YZnPO [R-3m, #166] by DFT-PBEsol -> lattice parameter a 3.848 Å, length of lattice vector c 29.99 Å, crystal density 5.213 g/cc, mean nearest-neighbor separation 2.295 Å, minimum distance from Y to its nearest neighbors 2.237 Å, maximum distance from Y to its first-shell neighbors 2.290 Å; vs experiment: a = 3.883 Å
LaYO3 [P3m1], +2% uniaxial strain along [11-20] by DFT-PBEsol -> lattice parameter a 3.760 Å, length of lattice vector c 5.899 Å, crystal density 6.240 g/cc, mean nearest-neighbor separation 2.300 Å, minimum distance from La to its nearest neighbors 2.324 Å, maximum distance from La to its first-shell neighbors 2.607 Å